First-principles data

Formula, Symmetry, Case, Theory, Remark, Result, lab value
wurtzite BAs, P63mc, -, r2SCAN+rVV10, -, crystal density 5.24 g/cm³; energy relative to competing phases 18 meV atom⁻¹; cohesive energy Ec 4.79 eV/atom, BAs (F-43m): density 5.22 g/cm³
Sb2O5, C2/c, -, HSE06, -, calculated bandgap energy 2.29 eV, Sb2O5 (phase not stated): band gap 3.0 eV (anodic passive film on the metal)
Cs3AuAl4O8, P-1, temperature: 300, "Boltzmann equation in PET-MAD, on a structure that the potential relaxed and DFT didn't", -, "coherence fraction κC/κL at 300 K (MLIP, BTE) 30.33 %; four-phonon scattering fraction for heat-carrying phonons at 300 K (BTE, MLIP) 8.2 %; mean free path above which phonons carry half of the heat at 300 K (Boltzmann transport, machine-learned potential) 2.1 nm; lattice contribution to the a-axis thermal conductivity at 300 K (MLFF + BTE) 1.63 W/m-K; MLIP-based phonon thermal conductivity in the b direction at 300 K from Boltzmann transport theory 0.47 W/m-K; lattice thermal conductivity κL in the c direction at 300 K from the phonon BTE with a machine learning interatomic potential 1.40 W/m-K", -
ErCuO2, "P2/c, no. 13", -, r2SCAN+U, -, ω_max(Γ) without LO-TO splitting 620 1/cm; fraction of the total IR intensity in the strongest line 27 %; integrated intensity of the strongest infrared band 640 km/mol per formula unit; summed intensity of all IR-active modes per unit volume 41.49 km/mol per Å³, -
Hg2Sn, "P-3m1, no. 164", (01-14) surface, r2SCAN+rVV10, -, surface energy per unit area 0.43 J/m², -
rock-salt lanthanum monobismuthide, -, -, r2SCAN+rVV10, -, net magnetic moment μ 0.00 Bohr magnetons per atom, -
Na6Fe3(PO4)4, "P-1, no. 2", -, "HSE06, on the structure from r2SCAN+U", -, clamped-ion dielectric permittivity ε(∞) 2.69, -
LaCd2ZnP3, "Cmcm, no. 63", temperature: 300, GGA-PBEsol, -, "c-axis lattice thermal conductivity at 300 K (BTE, PBEsol) 1.50 W/m-K", -
C40 vanadium disilicide, "P6422, no. 181", -, r²SCAN, the magnetic order is undecided, "largest local moment 0.18 Bohr magnetons; magnetisation μ0M 0.06 T; abs(P(EF)) 16 %; lowest energy among non-FM spin configurations, referenced to FM 1 meV per magnetic atom", -
SnGe3O8, Cmmm, -, HSE06, -, calculated bandgap energy 3.27 eV, -
La3Ac4Po8, R-3m, -, r2SCAN+rVV10, -, net magnetic moment μ 0.00 Bohr magnetons per atom, -
BaCdSiS4, Ama2, -, GGA-PBEsol, -, average volume per atom 25.4 Å3/atom, -
thulium sesquioxide, "R-3c, no. 167", temperature: 300, r²SCAN, -, lattice thermal conductivity κL in the c direction at 300 K from the phonon BTE with the r2SCAN functional 14.39 W/m-K, Tm2O3 (Ia-3): thermal conductivity 9.64 W/(m K) (300 K)
CaIrO3-type gallium sesquioxide, "Cmcm, no. 63", non-spin-polarized, r2SCAN+U, -, formation enthalpy -1.89 eV/atom, Ga2O3 (C2/m): formation enthalpy -1080 kJ/mol (298 K)
Ba5PrCoHf5O18, "R3, no. 146", -, mBJ, 4f levels left out, calculated difference between the lowest direct gap and the fundamental band gap in mBJ 0.03 eV, -
Ba2CuAu, "P63/mmc, no. 194", -, r²SCAN, -, incompressibility 19 GPa, -
LuTh2H6, "I4/mmm, no. 139", -, r²SCAN, -, crystal density 9.44 g/cm³; energy relative to competing phases 0 meV atom⁻¹; cohesive energy Ec 3.98 eV/atom; Fermi-level density of states 0.19 per eV per atom, -
W2Ir3B5, Imm2, -, r2SCAN+rVV10, -, net magnetic moment μ 0.00 Bohr magnetons per atom, -
Al2Si2O7, "P21/c, no. 14", temperature: 300, r²SCAN, -, lattice thermal conductivity κL in the c direction at 300 K from the phonon BTE with the r2SCAN functional 17.75 W/m-K, -
W4MoReO16F2, "C2/m, no. 12", -, r²SCAN, -, net magnetic moment μ 0.00 Bohr magnetons per atom, -
YAlSe2S, "Pnma, no. 62", -, r2SCAN+rVV10, -, average volume per atom 21.0 Å3/atom, -
ferroelectric lithium metaniobate, "R3c, no. 161", -, r²SCAN, -, clamped-ion dielectric permittivity ε(∞) 4.90; wavenumber of the lowest optical phonon at the Γ point 156 1/cm; highest Γ-point phonon frequency including LO–TO splitting 889 1/cm; mean polar phonon frequency 201 1/cm, "electronic permittivity 4.5 (single crystal, at 1060 nm, square of refractive index at 1.06 um)"
ordered TlPbCuGe0.5Si0.5O4, "P21, no. 4", temperature: 300, Boltzmann equation in the hybrid HSE06, relaxed again to a volume 9% larger than its try's, "average lattice thermal conductivity at 300 K from the Boltzmann transport equation (HSE06) 0.44 W/m-K; min. principal κL (300 K, BTE, HSE06) 0.25 W/m-K; κL anisotropy (max/min) at 300 K from the HSE06 phonon BTE 2.58; average frequency-normalised phonon broadening at 300 K at the HSE06 level 6.1 %; proportion of κ_lat carried by interband phonon tunnelling at 300 K in HSE06 49 %", -
KAsP2O7, "C2, no. 5", -, r²SCAN, -, net magnetic moment μ 0.00 Bohr magnetons per atom, -
Si2TeS, Cc, temperature: 300, Boltzmann equation in r2SCAN+rVV10, -, "lattice thermal conductivity (κxx + κyy + κzz)/3 at 300 K (r2SCAN, BTE) 3.96 W/m-K; lattice thermal conductivity along the least conductive direction at 300 K (BTE, r2SCAN) 0.71 W/m-K; anisotropy factor κ_lat(max)/κ_lat(min) at T = 300 K from the BTE with the r2SCAN meta-GGA 8.42; average phonon broadening relative to mode frequency at 300 K from the BTE with the r2SCAN functional 1.54 %; relative coherence contribution to the lattice thermal conductivity at 300 K (BTE, r2SCAN) 3.77 %", -
ZrGeO4, I41/amd, -, r²SCAN, -, crystal density 5.35 g/cm³; energy relative to competing phases 20 meV atom⁻¹; cohesive energy Ec 6.27 eV/atom, -
Mg4Pd3CuGeSb3, "R3m, no. 160", -, r2SCAN+rVV10, -, net magnetic moment μ 0.00 Bohr magnetons per atom, -
Ir3Zn2Al, "P-3m1, no. 164", spin-orbit: if heavy, "Ziman's formula (on r2SCAN's electron-phonon coupling, with PBEsol's spin-orbit correction)", -, r2SCAN phonon-limited temperature coefficient of resistivity α at 300 K with any correction for spin-orbit coupling 0.355 % per K, -
Na2AgAl4Ge2, I4/mmm, spin-orbit: if heavy, r²SCAN, -, "electrical resistivity of a square nanowire 8 nm wide at 300 K (r2SCAN, with any SOC correction) 34.8 μΩ cm", -
Th2CF2, "P-3m1, no. 164", -, r²SCAN, -, crystal density 9.97 g/cm³; energy relative to competing phases -33 meV atom⁻¹; cohesive energy Ec 6.70 eV/atom; Fermi-level density of states 0.28 per eV per atom, -
PbSiF6, R-3m, -, HSE06, -, calculated bandgap energy 7.70 eV, -
ZnInAlO4, Cmcm, -, HSE06, -, calculated bandgap energy 3.35 eV, -